Calculations on CdSbSnI (space group Pmmn) (at 1.5 GPa) with PBE+D3(BJ) yield a DOS within ~0.2 eV of E_F of 0.368 states/eV per atom. Calculations on rhombohedral YTiAl2O6 (space group R3) with r2SCAN yield a volume of 10.3 Å^3/atom. Calculations on trigonal LuYAl2O6 (space group P-3m1) with MACE-MPA-0+D3(BJ) (machine-learned potential) yield a G_VRH of 86.02 GPa, a modulus of elasticity (Hill average) of 222.2 GPa, a second-order elastic constant C11 of 246.0 GPa, a second-order elastic constant C12 of 121.2 GPa, a second-order elastic constant C13 of 148.4 GPa and a second-order elastic constant C33 of 285.9 GPa. Calculations on tetragonal Sr2TiRuO6 (space group P4/mmm) (biaxially strained by +2.4% in the (001) plane) with LDA (remark: doubtful) yield a magnetic moment of 0.00 μ_B/atom. With PET-OMat-S (machine-learned potential), we obtain for tetragonal FePd3PtNi3 (space group P-4m2) (remark: without LO-TO splitting) a highest optical phonon frequency at Γ of 251 cm⁻¹. With PET-MAD-S 1.6 (machine-learned potential), we obtain for tetragonal ordered Ga0.2Al0.8P (space group I-4m2) (biaxially strained by -1% in the (001) plane) a strain energy per atom of 1.641 meV per atom and an average in-plane normal stress (+ tensile, − compressive) of -1.301 GPa. With MACE-MPA-0 (machine-learned potential), we obtain for L12 ScGa3 a bulk elastic modulus of 84 GPa. Calculations on tetragonal Sr3Rh2O7 (space group I4/mmm) with MACE-MPA-0 (machine-learned potential) yield a second-order elastic constant C44 of 47.02 GPa, a Poisson's ratio (Voigt–Reuss–Hill average) of 0.317, a longitudinal acoustic velocity (polycrystalline average) of 5.712 km s⁻¹, a transverse elastic wave velocity in the polycrystal of 2.958 km s⁻¹ and a Debye temperature derived from elastic moduli of 413.0 K. With PBEsol, we obtain for rhombohedral CdGePSb (space group R3m) a volume of 26.7 Å^3/atom. With LDA, we obtain for tetragonal FeMn2Ni (space group P4/mmm) (with the lattice vectors of FePt2Ni) (remark: doubtful) a DOS within ~0.2 eV of E_F of 2.249 states/eV per atom and a largest local magnetic moment (spin contribution) of 1.744 μ_B. With PBEsol, we obtain for tetragonal MnPtCo6 (space group P4/mmm) (shear strain of +2.25% between the [001] and [100] directions) (remark: not the ground state) a magnetic moment of 1.45 μ_B/atom. Calculations on trigonal Cd2AsCl (space group P3m1) (biaxially strained by -1.2% in the (0001) plane) with PBE yield a volume of 30.4 Å^3/atom. With RPBE, we obtain for tetragonal PbTiO2S (space group P4/mmm) a volume of 16.2 Å^3/atom. Calculations on BaSr2Ti3O9 (space group P-3m1) (+1% biaxial strain in the (11-20) plane) with SevenNet-0 (machine-learned potential) yield a volume of 12.7 Å^3/atom. Calculations on 4H-SiC (initial space group P63mc) with PBEsol yield an E − E(P3m1) of -1.20 meV per atom. With PBEsol, we obtain for cubic ZrOS a bulk elastic modulus of 144 GPa. With PBE, we obtain for orthorhombic LaInO3 (space group Pnma) (biaxially strained by +1% in the (001) plane) a longest In bond length in the first coordination shell of 2.237 angstrom and an ε_zz (z normal to the (001) plane) of -0.961 %. With PBE+rVV10L, we obtain for cubic Hg2Pb (space group Fd-3m) a theoretical band-gap energy of 0.00 eV. Calculations on orthorhombic Sr2Ca2As2O (space group Cmm2) with rev-vdW-DF2 yield a hole effective mass (harmonic mean over directions) of 0.338 m₀. With MS2, we obtain for rock-salt AgCl (space group Fm-3m) a volume of 21.2 Å^3/atom. In experiments on it, the volume is 21.33 Å³/atom (diffraction). With PBE, we obtain for tetragonal HfVO4 (space group P-4m2) (at 3 GPa) a largest local magnetic moment (spin contribution) of 1.045 μ_B. Calculations on TiAsCl (space group P3m1) with PBE+D3(BJ) yield a volume of 20.4 Å^3/atom. With PBEsol+D3, we obtain for Janus SnSSe (space group P3m1) a m_e* of 0.28 m₀. With r2SCAN, we obtain for BaSrTi2O6 (space group P4/mmm) (-1.5% biaxial strain in the (110) plane, other dimensions held) a mean distance to the closest neighbouring atom of 2.105 angstrom, a shortest bond length from O to its first coordination sphere of 1.914 angstrom and a longest O bond length in the first coordination shell of 1.982 angstrom.